{"compound": "orthorhombic CsPbBr3", "method": "PBE0-1/3", "calculated Eg^dir [eV]": 5.109}
{"compound": "C14H10N4O4", "space_group": "P-1", "system": "-1.6% uniaxial strain along [100]", "method": "HSE06+D3(BJ)", "calculated Eg^dir [eV]": 4.227}
{"compound": "C13H16Ru", "space_group": "P212121", "system": "pressurized to 8 GPa", "method": "vdW-DF-cx", "calculated Eg^dir [eV]": 3.155}
{"compound": "S", "space_group": "P21/c", "method": "M05-2X", "calculated Eg^dir [eV]": 6.111}
{"compound": "C18H10Cl2", "space_group": "P-1", "system": "pressurized to 1 GPa", "method": "HSE06+D3", "calculated Eg^dir [eV]": 1.743}
{"compound": "GeBr2", "space_group": "P-3m1", "method": "LDA", "calculated Eg^dir [eV]": 1.859}
{"compound": "post-aragonite CaCO3", "space_group": "Pmmn", "system": "at 2 GPa", "method": "LDA", "calculated Eg^dir [eV]": 4.289}
{"compound": "ordered GaTe0.5Se0.5", "space_group": "Ima2", "system": "(001) biaxial strain, ε∥ = +3%, ε⊥ = 0", "experimental value": "GaTe0.5Se0.5 (alloy, monoclinic, C2/m): band gap 1.8 eV (nanostructure, photoluminescence)", "method": "GW (G0W0 from HSE06)", "calculated Eg^dir [eV]": 0.891}
{"compound": "C8H4N2Se2", "space_group": "P21/c", "method": "evGW0@PBEsol", "calculated Eg^dir [eV]": 4.983}
{"compound": "NaTaI6", "space_group": "C2/m", "system": "(010) biaxial strain, ε∥ = +2%, ε⊥ = 0", "method": "r2SCANh", "calculated Eg^dir [eV]": 1.885}
{"compound": "SrGeF6", "space_group": "R-3", "method": "BLYP", "calculated Eg^dir [eV]": 6.442}
{"compound": "MgCN2", "space_group": "R-3m", "system": "biaxially strained by -1.5% in the (11-20) plane", "method": "PBEsol", "calculated Eg^dir [eV]": 4.423}
{"compound": "ZnTe", "space_group": "F-43m", "system": "+2.4% shear strain between [110] and [001]", "experimental value": "unstrained ZnTe (cubic, F-43m): band gap 2.26 eV (300 K); unstrained ZnTe (zincblende, F-43m): hole mass 0.65 m_e", "method": "HISS", "calculated Eg^dir [eV]": 2.564, "harmonic average of the effective mass of holes over crystal directions [m₀]": 0.260, "E_strained − E_unstrained [meV per atom]": 1.780, "tangential stress [GPa]": 0.854}
{"compound": "MgSnAs2O8", "space_group": "C2/m", "method": "SCAN", "calculated Eg^dir [eV]": 2.530}
{"compound": "Mg4Sn3Se5Te2", "space_group": "R3m", "method": "HSE06", "calculated Eg^dir [eV]": 0.957}
{"compound": "B20 CoSi", "space_group": "P213", "method": "B3LYP", "calculated Eg^dir [eV]": 0.535}